First-principles data

Formula & Symmetry & Case & Functional & Remark & Highest phonon wavenumber at q = 0 (without LO–TO splitting) [cm^-1] & measured \\
\hline
α-cristobalite silicon(IV) oxide & P41212 & [110], [001] shear strain component = +0.75% & MACE-MPA-0+D3(BJ) (machine-learned potential) & without LO-TO splitting & 1145 & unstrained SiO2 (P41212): highest zone-centre phonon 1196 cm⁻¹ (powder, infrared spectroscopy) \\
ordered Al0.5In0.5N & P3m1 & cell parameters taken from AlGaN2 & PBEsol & without LO-TO splitting & 890 & - \\
L12 PdCu3 & - & - & r²SCAN+rVV10 & without LO-TO splitting & 251 & - \\
Zr2S3Se & P3m1 & - & GFN1-xTB (tight binding) & doubtful: it relaxed to a cell whose proportions differ from the given one's by over 8%; without LO-TO splitting & 330 & - \\
ordered AlAs0.5P0.5 & R3m & (11-20) plane strained biaxially by +1.5% & PBEsol & without LO-TO splitting & 427 & - \\
YOI (yttrium oxide iodide) & P4/nmm & cell parameters taken from LaOI & PBE+D3(BJ) & without LO-TO splitting & 444 & - \\
TaO2F (tantalum dioxide fluoride) & P4/mmm & uniaxially strained by -2.4% along [001] & PBE & without LO-TO splitting & 554 & - \\
FeRu & P4/mmm & uniaxially strained by -0.5% along [100] & PBE & doubtful; without LO-TO splitting & 155 & - \\
β-gallium monoselenide & P63/mmc & (0001) plane strained biaxially by +2.4% & PBE+D3(BJ) & without LO-TO splitting & 294 & unstrained GaSe (hexagonal layered (beta), P63/mmc): highest zone-centre phonon 306.4 cm⁻¹ (single crystal, Raman scattering) \\
ZnHgSTe & R3m & - & PET-OMAD-S (machine-learned potential) & without LO-TO splitting & 288 & - \\
ReSSe & - & 2D slab & PBEsol & without LO-TO splitting & 399 & - \\
rhombohedral elemental antimony & R-3m & - & PBE & without LO-TO splitting & 146 & highest zone-centre phonon 155.8 cm⁻¹ (single crystal, 7 K, femtosecond pump-probe reflectivity) \\
ordered Ge0.125Si0.875 & P-43m & uniaxially strained by +1% along [111] & Tersoff (force field) & without LO-TO splitting & 525 & - \\
ordered CdS0.5Se0.5 & P-4m2 & - & LDA & without LO-TO splitting & 264 & - \\
BaNbPO2 & P4/mmm & - & MACE-MPA-0 (machine-learned potential) & without LO-TO splitting & 319 & - \\
GeC (germanium carbide) & P3m1 & (0001) plane strained biaxially by -1.5% & MACE-MPA-0 (machine-learned potential) & without LO-TO splitting & 704 & - \\
alpha-trisilicon tetranitride & - & - & PET-OMat-S (machine-learned potential) & without LO-TO splitting & 998 & highest zone-centre phonon 1034 cm⁻¹ (powder, Raman spectroscopy at room temperature) \\
MgFe2B2 & I4/mmm & - & PET-OMat-S (machine-learned potential) & not the ground state; without LO-TO splitting & 586 & - \\
rock-salt InN & Fm-3m & +1.6% biaxial strain in the (001) plane & GFN1-xTB (tight binding) & without LO-TO splitting & 276 & InN (F-43m): highest zone-centre phonon 457 cm⁻¹ (film, Raman scattering) \\
SnO2 (tin(IV) oxide) & P42/nmc & - & PBE & without LO-TO splitting & 682 & SnO2 (rutile, P42/mnm): highest zone-centre phonon 779.2 cm⁻¹ (powder, Raman) \\
HfSnTiN3 & P3m1 & - & MACE-MPA-0 (machine-learned potential) & without LO-TO splitting & 553 & - \\
zinc-blende aluminium nitride & - & at p = 3 GPa & PW91 & without LO-TO splitting & 652 & AlN (F-43m): highest zone-centre phonon 646 cm⁻¹ (film, infrared spectroscopic ellipsometry) \\
Mg2CdZnO4 & P4/mmm & (001) plane strained biaxially by +3% & SevenNet-l3i5 (machine-learned potential) & without LO-TO splitting & 585 & - \\
Sr2OBr2 & Cmmm & - & SevenNet-0 (machine-learned potential) & without LO-TO splitting & 363 & - \\